DFT results

AM05 predicts that ordered Tl2CTe0.5Se0.5 [R3m] (remark: doubtful: it includes the strain energy of another functional's geometry) has a heat of formation of 0.86 eV atom⁻¹.

MEAM (force field) gives the (11-20) surface of CrNi3 [P-6m2] (3.7 Å film) a γ_surf of 1.98 J m-2.

revPBE gives cristobalite-type GeO2 [P41212] a hole effective mass (harmonic mean over directions) of 2.748 m_0.

DFT-r2SCAN predicts that the (100) Li3PS4 surface [I-42m] (5.5 Å film) has a CBM depth below vacuum of 2.84 eV.

DFT-PBE gives the (001) surface of Al2Cu [C2/m] (18.0 Å film) a DOS within ~0.2 eV of EF of 0.353 states/eV per atom.

DFT-PBEsol gives InGaN2 [P-4m2] a volumetric mass density of 6.628 g/cc, a mean NN distance of 2.014 angstrom, an average distance d_avg from In to the 4 nearest atoms of 2.140 angstrom and an average distance d_avg from Ga to the 4 nearest atoms of 1.972 angstrom.

DFT-PBEsol gives niobium on the tantalum site in TaSi2 [P3112] (1 in 9) a DOS within ~0.4 eV of EF of 0.308 states/eV per atom.

r2SCAN+rVV10 gives ScGaAl2P4 [P4/mmm] a DOS within ~0.2 eV of EF of 0.248 states/eV per atom.

PBE0@PBE predicts that the (11-20) CdZn2Te3 surface [P3m1] (6.5 Å film) has a calculated direct gap Eg,dir of 3.264 eV.

DFT-PBE predicts that the (101) surface of ThCr2Si2-type SrCo2P2 [I4/mmm] (10.6 Å film) (remark: doubtful: it includes the strain energy of another functional's geometry) has a γ_surf of 1.12 J m-2.

HSE06@PBE gives a sheet of In5GaSe6 [Cm] (1 layer) (remark: doubtful) a CBM depth below vacuum of 4.08 eV.

DFT-r2SCAN predicts that a neutral missing germanium atom in a sheet of GeIn2Te4 (28-atom cell) has a vertical height h between the lowest and highest atoms of 10.33 angstrom, a mean outward displacement of first-shell atoms from the defect site of -0.024 angstrom and a largest displacement of a host atom of 0.313 angstrom.

DFT-r2SCAN gives the (10-10) surface of In3AsSb2 [P-3m1] (7.1 Å film) (remark: doubtful: it includes the strain energy of another functional's geometry) a γ_surf of 0.41 J m-2.

DFT-PBEsol predicts that Li4Au2GaP [Cm] has a mean atomic volume of 14.1 Å³/atom.

MS2 gives LuAlO3 [R32] a calculated band gap of 4.63 eV.

PBE0@PBE predicts that a 2D slab of SnPtSeS3 has a CBM depth below vacuum of 4.22 eV.

TPSS predicts that Sr2GaVO6 [Fm-3m] has a calculated band gap of 1.50 eV.

DFT-PBE gives substitutional gold in hcp Pt [P63/mmc] (1 in 36) a substitution energy of 0.29 eV.

r2SCAN+rVV10 gives the (010) Hf2TiN3 surface [Immm] (8.9 Å film) a work function Φ of 2.24 eV.

BLYP predicts that Si substituting for N in ZnN4H8Br2 [C2/m] (1 in 8) has a net spin magnetic moment per cell of 1 Bohr magnetons and a maximum spin magnetic moment on a single atom of 0.211 Bohr magnetons.

DFT-PBE gives Pt2AgZn [P4/mmm] an a-axis length of 2.862 angstrom, a unit-cell parameter c of 7.611 angstrom, a volumetric mass density of 15.01 g/cc, a mean NN distance of 2.711 angstrom and a shortest interatomic contact of 2.661 angstrom.

rVV10 gives ordered ThSe0.5S2.5 [Pm] a hole effective mass (harmonic mean over directions) of 1.303 m_0, a G_VRH of 14.37 GPa, a Hill Young's modulus EH of 37.85 GPa, an ω_max(Γ) of the simulation cell of 468.3 cm^-1, an alloy formation enthalpy from the P21/m parent compounds ThSe3 and ThS3 of -8.852 meV per atom and a Poisson's ratio (Hill) of 0.317.

DFT-PBE predicts that the (001) FeGa3 surface [P42/mnm] (16.5 Å film) (remark: doubtful) has a work function Φ of 4.46 eV.

WC gives the (010) PtPdSi2 surface [Pmc21] (12.0 Å film) (remark: doubtful: it includes the strain energy of another functional's geometry) a γ_surf of 2.17 J m-2.

DFT (LDA) predicts that a 2D slab of romarchite (SnO) (1 layer) has a cleaving energy of 0.50 J m-2.

optB86b-vdW predicts that a 2D slab of NiPS3 (remark: not the ground state) has a work function Φ of 5.47 eV.

WC predicts that the (111) face-centered cubic Pd surface (6.7 Å film) has a DOS within ~0.2 eV of EF of 2.414 states/eV per atom.

DFT-r2SCAN gives a 2D slab of hexagonal GaS (3 layers) an ionization energy of 6.05 eV. As measured, GaS (P63/mmc) has an ionisation energy of 6.5 eV (ultraviolet photoemission in ultrahigh vacuum).

DFT-PBE gives a neutral Zn vacancy in ZnSnS3 [R3c] (30-atom cell) (remark: doubtful) a net spin magnetic moment per cell of 1.923 Bohr magnetons and a maximum spin magnetic moment on a single atom of 0.169 Bohr magnetons.

DFT-PBE gives Al substituting for Sn in Ag6InSn [P4/mmm] (1 in 4) (remark: doubtful) a DOS within ~0.4 eV of EF of 0.296 states/eV per atom.

SevenNet-l3i5 (machine-learned potential) gives the (001) ZrGeO4 surface [I41/a] (5.3 Å film) a γ_surf of 0.86 J m-2.

DFT-PBE gives orthorhombic Ta3N5 a mean atomic volume of 13.0 Å³/atom. Experimentally, it has a volume of 12.73 Å³/atom (diffraction).